First-principles data

Within PBEsol, HgMg3STe3(11-20) surface in P3m1 (film thickness 11.1 Å) is found to have a calculated band-gap energy of 1.46 eV.
The (001) surface of α-Bi2Pd in C2/m (11.2 Å film) was studied in PBE, where its calculated band-gap energy equals 0.00 eV. In the lab, bulk Bi2Pd (C2/m) shows a band gap of 0 eV (a metal, no gap).
A sheet of TiZrN2I2 in Pmm2 (number of layers: 2) was studied in r2SCAN+rVV10, where its calculated band-gap energy equals 0.65 eV.
A sheet of MoTaSe4 in Cm (1-layer slab) was studied in PBE+D3(BJ), where its calculated band-gap energy equals 0.00 eV.
Within HSE06@PBE, the (101) surface of CdIn2Se4 in I-42m (15.5 Å film) is found to have a calculated band-gap energy of 1.63 eV. Experimentally, bulk CdIn2Se4 (phase not stated) has a band gap of 1.55 eV (298 K).
SnGe5 in C2/m was studied in PBE, where its calculated band-gap energy equals 0.00 eV.
The (10-10) surface of wurtzite AlN in P63mc (5.4 Å film) was studied in HSE06@PBE, where its calculated band-gap energy equals 3.72 eV. Measurements on bulk AlN (P63mc) find a band gap of 5.9 eV.
The (11-20) surface of geikielite (MgTiO3) in R-3 (10.2 Å film) was studied in PBE, where its calculated band-gap energy equals 2.90 eV. Experiment gives bulk MgTiO3 (R-3) a band gap of 3.7 eV (298 K).
A sheet of Pt2SnSe6 was studied in PBEsol, where its calculated band-gap energy equals 1.00 eV.
A sheet of WMoS2Te2 in Cm (1 layer) was studied in PBE0@PBE, where its calculated band-gap energy equals 2.32 eV.
Within r2SCAN, TmMg3 in Pm-3m is found to have a calculated band-gap energy of 0.00 eV.
CdMgTe2(11-20) surface in R3m (film thickness 4.6 Å) was studied in HSE06, where its calculated band-gap energy equals 3.13 eV.
Ga2PAs in P3m1 was studied in PBEsol+D3(BJ), where its calculated band-gap energy equals 0.88 eV. Experiment gives Ga2PAs (alloy, F-43m) a band gap of 2.0 eV (300 K).
CoFeCeGe2(100) surface in I-4m2 (film thickness 6.0 Å) was studied in PBEsol (remark: doubtful), where its calculated band-gap energy equals 0.00 eV.
NiCaH3 in Pm-3m was studied in PBE, where its calculated band-gap energy equals 0.00 eV.
sphalerite ZnSe(110) surface (film thickness 15.9 Å) was studied in r2SCAN+D3(BJ), where its calculated band-gap energy equals 2.22 eV. In experiments on bulk ZnSe (F-43m), the band gap is 2.8 eV (bulk).
Within optB86b-vdW, a sheet of W2Se3Te in P21/m (1-layer slab) is found to have a calculated band-gap energy of 1.46 eV.
A sheet of SnSb2S2Te2 in R3m (number of layers: 2) was studied in HSE06 (remark: doubtful: the step to a band edge, which was taken from another method's bands, may not hold here), where its calculated band-gap energy equals 0.25 eV.
Within HSE06@PBE, the (11-20) surface of InAl2N3 in P3m1 (8.1 Å film) is found to have a calculated band-gap energy of 2.13 eV.
WGe2(110) surface in I4/mmm (film thickness 9.4 Å) was studied in PBEsol, where its calculated band-gap energy equals 0.00 eV.
corundum-type In2O3(0001) surface in R-3c (film thickness 4.8 Å) was studied in PBE, where its calculated band-gap energy equals 1.25 eV. Experiment gives bulk In2O3 (corundum (α), R-3c) an optical gap of 3.7 eV.
zinc-blende BiIn(110) surface (film thickness 7.1 Å) was studied in PBE, where its calculated band-gap energy equals 0.00 eV.
GeSi4C5 in I-4m2 was studied in PBE, where its calculated band-gap energy equals 1.40 eV.
Within HSE03, Ge2STe(010) surface in Cm (film thickness 17.9 Å) (remark: doubtful: the cells may differ in a second way, such as a distortion that only some of them made, so their differences needn't come from the stated change) is found to have a calculated band-gap energy of 0.80 eV.
Within BLYP, L10 PdFe(110) surface (film thickness 3.8 Å) is found to have a calculated band-gap energy of 0.00 eV.
Within r2SCAN, a sheet of Zr2Ti2Te5Se3 is found to have a calculated band-gap energy of 0.00 eV.
Within PBE, the (110) surface of NaAgO in F-43m (4.0 Å film) is found to have a calculated band-gap energy of 0.72 eV.
A sheet of MoSTe in P-3m1 (number of layers: 2) was studied in LDA, where its calculated band-gap energy equals 0.92 eV.
t-HfO2(100) surface (film thickness 9.0 Å) was studied in HSE06@PBE, where its calculated band-gap energy equals 4.76 eV. When bulk HfO2 (phase not stated) is measured, the band gap is 5.8 eV.
Within HSE06@PBE, Sn2Rb2O3 in R-3m is found to have a calculated band-gap energy of 1.89 eV.
Within PW91, PbBa(010) surface in Cmcm (film thickness 6.5 Å) is found to have a calculated band-gap energy of 0.00 eV.
Within HSE06@PBE, TaLaBa2O6 in C2/m is found to have a calculated band-gap energy of 5.39 eV.